Simulation summary

Within DFT (PBE), Ba$_{4}$PbSn$_{5}$O$_{15}$ in P4/mmm is found to have a calculated bandgap energy of 0.70 eV.

Within DFT (PBE), CdHg$_{5}$Te$_{6}$ in C2 (+3% biaxial strain in the (001) plane) is found to have a distance from Cd to its farthest first-shell neighbor of 3.011 Å and a strain perpendicular to the (001) plane of -1.230 %.

Within PET-OMat-S (machine-learned potential), GaAlAsSb in R3m (-0.8% biaxial strain in the (0001) plane) is found to have an average volume per atom of 26.7 Å3/atom.

Within PBE+D3, defect chalcopyrite cadmium gallium selenide (+0.75% biaxial strain in the (110) plane) is found to have a hole effective mass (harmonic mean over directions) of 0.335 m0.

Within r2SCAN+rVV10, Si2C3 in R3m (at 1.5 GPa) (remark: doubtful: the cell's symmetry or starting geometry may have kept it from a lower structure) is found to have a N(E) within ~0.2 eV of E$_{F}$ of 0.172 states/eV per atom.

2H-SnS2 in P-3m1 (-2.4% biaxial strain in the (0001) plane, other dimensions held) was studied in r2SCAN+D3(BJ), where its calculated bandgap energy equals 1.81 eV. Experiment gives unstrained SnS2 (hexagonal, P-3m1) a band gap of 2.22 eV (300 K).

Within LDA (VWN), a free-standing 2D crystal of GeSSe (on the lattice of SnSSe) is found to have a hole effective mass (harmonic mean over directions) of 0.411 m0.

InScN2 in P-4m2 was studied in DFT (PBE), where its K$_{0}$ equals 126 GPa.

Cs3CdCl5 in I4/mcm (on the lattice of Cs3ZnCl5) was studied in DFT (PBE) (remark: doubtful), where its hole effective mass (harmonic mean over directions) equals 3.266 m0.

Within DFT (PBE), Sc$_{2}$AlBiO$_{6}$ in R3 is found to have an average electron effective mass of 0.89 m0.

Within r2SCAN meta-GGA, Zr$_{4}$Al$_{3}$C$_{6}$ in P6$_{3}$/mmc (+1.5% uniaxial strain along [0001]) is found to have an average volume per atom of 12.5 Å3/atom.

WMoS3Se in P3m1 (+6.75% shear strain between [1-100] and [11-20]) was studied in GW (G0W0 from LDA) (remark: doubtful), where its calculated bandgap energy equals 1.22 eV.

Within MACE-MPA-0 (machine-learned potential), BaLa3As3S in P-6m2 is found to have a formation enthalpy of -1.45 eV/atom.

Within PET-OMat-S (machine-learned potential), Na2Pt in P63/mmc is found to have an elastic stiffness coefficient c$_{44}$ of 8.08 GPa, a ν$_{VRH}$ of 0.337, a v$_{L}$ (polycrystal) of 2.651 km/s, a transverse wave speed c$_{T}$ in a polycrystalline solid of 1.315 km/s and a Debye temperature derived from elastic moduli of 157.6 K.

Within r2SCAN meta-GGA, AgZn in R$\bar{3}$m (remark: doubtful) is found to have an average v$_{F}$ of 12.48 10⁵ m/s.

merenskyite (palladium ditelluride) (+2% biaxial strain in the (0001) plane, other dimensions held) was studied in DFT-LDA, where its calculated bandgap energy equals 0.00 eV. As measured, unstrained PdTe2 (P-3m1) has a band gap of 0 eV (a metal, no gap).

ErHfC4 in Pmmm was studied in PET-OMat-S (machine-learned potential), where its average volume per atom equals 10.3 Å3/atom.

Sr2GaTaO6 in I4/m (-3% uniaxial strain along [001], other dimensions held) was studied in DFT (PBEsol), where its static dielectric constant ε$_{0}$ equals 25.5. Experimentally, unstrained Sr(Ga0.5Ta0.5)O3 (alloy, cubic perovskite, Pm-3m) has a static permittivity of 27 (ceramic, at 1 MHz).

Within rSCAN, TaNbN$_{2}$ in P3m1 (-1% uniaxial strain along [11-20]) is found to have an average volume per atom of 10.6 Å3/atom.

CsFeZn$_{3}$F$_{9}$ in P$\bar{6}$c2 was studied in PBE+U, where its average volume per atom equals 19.8 Å3/atom.

Within DFT (PBEsol), InLiO in P4/mmm (+0.5% biaxial strain in the (001) plane) is found to have a N(E) within ~0.2 eV of E$_{F}$ of 0.156 states/eV per atom, an E$_{strain}$ of 0.167 meV per atom and an average of the two in-plane principal stresses (tension taken as positive) of 0.772 GPa.

Within rev-vdW-DF2, PbGe$_{2}$C in R3m (on the lattice of SnGe2C) is found to have a N(E) within ~0.2 eV of E$_{F}$ of 0.074 states/eV per atom.

In$_{2}$SiF$_{6}$ in Fm$\bar{3}$m was studied in SCAN, where its formation enthalpy equals -2.69 eV/atom.

Mg$_{3}$CuO$_{4}$ in Pm$\bar{3}$m (-0.5% biaxial strain in the (001) plane) was studied in r2SCAN meta-GGA, where its density ρ equals 4.545 g/cm³, its mean nearest-neighbour (NN) spacing equals 2.086 Å, its distance from copper to the closest atom in its first coordination shell equals 2.086 Å, its distance from Cu to its farthest first-shell neighbor equals 2.104 Å and its strain perpendicular to the (001) plane equals 0.388 %.